DFT results

Task: estimate the MS2 result for Sn2ScTaO6 (space group P4/mmm).
Answer: V/N 13.2 Å³/atom

Q: What does DFT-PBE give for TiSiC2 (space group Pm)?
A: The V/N is 11.8 Å³/atom.

Q: What does DFT-PBEsol give for In2GaSb3 (space group Imm2) (uniaxially strained by +3.6% along [100])?
A: The V/N is 33.0 Å³/atom.

Q: What does revPBE give for w-BN (space group P63mc) (uniaxially strained by -2.4% along [1-100])?
A: The V/N is 5.9 Å³/atom.
Experimentally, unstrained BN (F-43m) has a volume of 5.91 Å³/atom (diffraction).

Q: What does DFT-PBE give for ordered Zr0.5Ti0.5N (space group R-3m)?
A: The V/N is 10.9 Å³/atom.

Q: What does DFT-PBE give for Be3CdS2Te2 (space group R3m)?
A: The V/N is 21.4 Å³/atom.

Q: What does DFT-PBEsol give for GaAlPAs (space group R3m) (+1% biaxial strain in the (11-20) plane)?
A: The V/N is 21.8 Å³/atom.

Task: estimate the DFT-PBE result for YF3 (space group Pm-3m).
Answer: V/N 20.8 Å³/atom
Experiment gives YF3 (Pnma) a volume of 11.95 Å³/atom (diffraction).

Q: What does DFT-r2SCAN give for BaAg2SnS4 (space group I222)?
A: The V/N is 25.4 Å³/atom.
In experiments on it, the volume is 24.78 Å³/atom (diffraction).

Task: estimate the DFT-r2SCAN result for Hf2VCN2 (space group Imm2) (under biaxial strain of -4.5% in the (010) plane) (remark: not the ground state; doubtful).
Answer: V/N 10.2 Å³/atom

Q: What does DFT-PBEsol give for ordered Sn0.375Si0.625 (space group Amm2)?
A: The V/N is 24.9 Å³/atom.

Task: estimate the PW91 result for cubic SrZrO3 (space group Pm-3m) (at 7.5 GPa).
Answer: V/N 13.8 Å³/atom
As measured, SrZrO3 (Pnma) at ambient pressure has a volume of 13.79 Å³/atom (diffraction).

Task: estimate the EAM (force field) result for Fe5Ni (space group Cmmm) (uniaxially strained by +0.5% along [100]).
Answer: V/N 11.5 Å³/atom

Q: What does SevenNet-0 (machine-learned potential) give for ordered Sn0.25Ge0.25Si0.5O2 (space group Imm2) (at p = 15 GPa)?
A: The V/N is 9.0 Å³/atom.

Q: What does DFT-PBE give for Ru5Rh (space group Pmm2)?
A: The V/N is 13.8 Å³/atom.

Task: estimate the PET-MAD-S 1.6 (machine-learned potential) result for MgCdHgSe3 (space group P3m1).
Answer: V/N 28.3 Å³/atom

Q: What does PET-OMat-S+D3(BJ) (machine-learned potential) give for TaNb2AsO10 (space group Amm2)?
A: The V/N is 16.2 Å³/atom.

Task: estimate the DFT-PBE result for ordered Hf0.5Zr0.5O2 (space group P-4m2) (under biaxial strain of -0.8% in the (110) plane).
Answer: V/N 11.3 Å³/atom

Task: estimate the DFT-PBE result for ordered Na0.5Li0.5NbO3 (space group R3) (under biaxial strain of -1% in the (10-10) plane).
Answer: V/N 11.6 Å³/atom

Task: estimate the GFN1-xTB (tight binding) result for InAl2As3 (space group P3m1).
Answer: V/N 23.1 Å³/atom

Task: estimate the DFT-PBE result for ordered CoNiSi3.5Ge0.5 (space group Fmm2).
Answer: V/N 13.3 Å³/atom

Task: estimate the SevenNet-l3i5 (machine-learned potential) result for MnFe2Pt4Ni5 (space group Pmm2) (under biaxial strain of +2% in the (100) plane).
Answer: V/N 13.1 Å³/atom

Task: estimate the PET-OMat-S (machine-learned potential) result for GeSi7 (space group R3m).
Answer: V/N 20.8 Å³/atom

Task: estimate the DFT-r2SCAN result for V2InC (space group P63/mmc) (under biaxial strain of -3% in the (0001) plane).
Answer: V/N 12.7 Å³/atom

Task: estimate the rigid-ion Morse (force field) result for ordered Mg0.2Zn0.8O (space group I-4) (under biaxial strain of +1% in the (001) plane).
Answer: V/N 11.8 Å³/atom

Task: estimate the PBE+D3(BJ) result for cinnabar-type HgSe (space group P3221) (under biaxial strain of -1% in the (0001) plane).
Answer: V/N 25.6 Å³/atom
Measurements on unstrained HgSe (F-43m) find a volume of 27.98 Å³/atom (diffraction).

Task: estimate the PBE+U result for ordered Rb1.5Na0.5CoF4 (space group P-3m1).
Answer: V/N 18.7 Å³/atom

Q: What does PET-OMat-S (machine-learned potential) give for In7AlN3Sb5 (space group P3m1)?
A: The V/N is 27.3 Å³/atom.

Task: estimate the PW91 result for B-alpha CsSnI3 (uniaxially strained by -0.8% along [001]).
Answer: V/N 49.6 Å³/atom
Experiment gives unstrained CsSnI3 (Pnma) a volume of 43.59 Å³/atom (300 K, diffraction).

Task: estimate the PET-OMat-S (machine-learned potential) result for ordered Cd0.5Zn0.5Se0.5Te0.5 (space group P3m1).
Answer: V/N 29.7 Å³/atom

Q: What does PET-OMAD-S+D3(BJ) (machine-learned potential) give for ordered W0.5Mo0.5S1.75Se0.25 (space group Pm) (uniaxially strained by -2% along [010])?
A: The V/N is 16.5 Å³/atom.

Task: estimate the DFT-PBE result for WIrCoNi (space group Pmmm).
Answer: V/N 12.9 Å³/atom